[rVV10] W3Si4 (I4/mmm): formation enthalpy = -0.18 eV atom⁻¹
[PET-OMat-S (machine-learned potential)] TiTaCu₄ (Immm, orthorhombic): cell volume per atom = 13.5 Å3/atom
[SevenNet-0+D3(BJ) (machine-learned potential)] Sn₂S₃Te (P3̄m1, trigonal), (0001) in-plane biaxial strain of -0.5% (remark: without LO-TO splitting): highest-frequency Γ mode without LO–TO splitting = 267 cm-1
[r²SCAN+D3(BJ)] TeICl (P1, triclinic) (remark: without LO-TO splitting): highest-frequency Γ mode without LO–TO splitting = 335 cm-1
[HLE17] Hg2GeTe4 (I-42m): hole conductivity effective mass (directional harmonic mean) = 0.249 mₑ; vs observed: Hg2GeTe4 (I-4): hole mass 0.21 m_e (polycrystal, 323 K, density-of-states mass from Seebeck and Hall data)
[LDA] alpha-boron (R3̄m, rhombohedral), (0001) in-plane biaxial strain of -1.2%: energy relative to the unstrained structure = 3.972 meV/atom, average in-plane stress (tensile positive) = -7.567 GPa
[GGA-PBEsol] Ba₂Au₂Sn (Immm, orthorhombic), +3% equibiaxial strain in (100), other strain components zero (remark: without LO-TO splitting): highest-frequency Γ mode without LO–TO splitting = 92 cm-1
[PET-OMat-S (machine-learned potential)] Ta₃NbW₂C₃ (P3m1, trigonal) (remark: without LO-TO splitting): highest-frequency Γ mode without LO–TO splitting = 651 cm-1
[mBEEF] neodymium(III) oxide (Nd₂O₃) (C2/m, monoclinic): calculated bandgap energy = 1.98 eV; vs observed: Nd2O3 (P-3m1): band gap 4.7 eV (single crystal, optical absorption edge)
[HSE] MgVO₂ (C2/m, monoclinic), +1% axial strain in the [100] direction: unit cell dimension a = 5.150 Å, b-axis length = 3.019 Å, length of lattice vector c = 5.261 Å, crystal density = 4.614 g/cc, mean nearest-neighbour distance = 2.102 Å, shortest center-to-vertex distance in the Mg coordination polyhedron = 2.082 Å
[LDA] TiNi₂ (Fd3̄m, cubic), -0.8% axial strain in the [001] direction: density of states within about 0.2 eV of the Fermi energy = 1.327 states/eV per atom, energy relative to the unstrained structure = 0.493 meV/atom, stress along the uniaxial loading direction (positive for tension) = -1.729 GPa
[MACE-MPA-0 (machine-learned potential)] NbCo₂Ga (I4/mmm, tetragonal): cell volume per atom = 13.1 Å3/atom; vs observed: NbCo2Ga (Fm-3m): volume 13.17 Å³/atom (diffraction)
[r²SCAN] TiZn₅Sb (P4/mmm, tetragonal): calculated bandgap energy = 0.00 eV
[HSE] BaYSe₂F (P4/mmm, tetragonal), (001) in-plane biaxial strain of -3%: calculated bandgap energy = 2.28 eV
[HSE] Pd₂Ni₄ZnCd₅ (I4/mmm, tetragonal): cell volume per atom = 15.1 Å3/atom
[GGA-PBEsol] BaMg₂SbBi (P3m1, trigonal): formation enthalpy = -0.71 eV atom⁻¹
[MACE-MPA-0 (machine-learned potential)] KInSiGeO₆ (C2, monoclinic): formation enthalpy = -2.20 eV atom⁻¹
[PET-OMAD-S+D3(BJ) (machine-learned potential)] KScS₂ (P3̄m1, trigonal) (remark: without LO-TO splitting): highest-frequency Γ mode without LO–TO splitting = 351 cm-1
[GFN1-xTB (tight binding)] In₂AlP₂As (I4̄m2, tetragonal) (remark: without LO-TO splitting): highest-frequency Γ mode without LO–TO splitting = 364 cm-1
[rVV10] vanadium ditelluride (VTe₂) (P6̄m2, hexagonal) (remark: without LO-TO splitting): highest-frequency Γ mode without LO–TO splitting = 273 cm-1
[r²SCAN+D3(BJ)] ZnSbSe2S (P-1): calculated direct band gap = 0.762 eV
[HSE06+D3] Ag2HfBr6 (P-31m): calculated bandgap energy = 3.32 eV
[HSE] Mn₂CoIn (F4̄3m, cubic) (remark: not the ground state): lowest ω_opt(Γ) (< 0 if imaginary) = 132.9 cm-1
[rVV10] CaGe₃S₄ (Pm, monoclinic), (010) in-plane biaxial strain of -2.4% (remark: without LO-TO splitting): highest-frequency Γ mode without LO–TO splitting = 281 cm-1
[optB88-vdW] LiSbS (P2₁/m, monoclinic): bulk modulus B_0 = 28 GPa
[MACE-MPA-0 (machine-learned potential)] Sr2AgZn (P4/mmm) (remark: without LO-TO splitting): highest-frequency Γ mode without LO–TO splitting = 102 cm-1
[MS-B86bl] Au₂AgZn (P4/mmm, tetragonal), under 12 GPa pressure: density of states within about 0.2 eV of the Fermi energy = 0.277 states/eV per atom, average Fermi velocity = 10.02 10⁵ m/s
[HSE] LaCo2SiGe (I4mm): lowest ω_opt(Γ) (< 0 if imaginary) = 148.8 cm-1
[SOGGA] Sn2Ge5C (Cmm2), +1.6% biaxial strain in the (100) plane, other dimensions held: calculated bandgap energy = 0.00 eV
[GGA-PBEsol] iron(III) oxide (Fe₂O₃) (R3̄c, rhombohedral): calculated bandgap energy = 0.00 eV; vs observed: band gap 2.0 eV (hematite (corundum type), literature experiment)
[LDA] AgMgZnGaS₄ (I4̄, tetragonal): hole conductivity effective mass (directional harmonic mean) = 0.538 mₑ, mixing energy relative to AgZn₂GaS₄ and AgMg₂GaS₄ in the I4̄2m structure = -0.476 meV/atom
[rev-vdW-DF2] 2H-tungsten diselenide: cell volume per atom = 20.7 Å3/atom; vs observed: volume 20.15 Å³/atom (diffraction)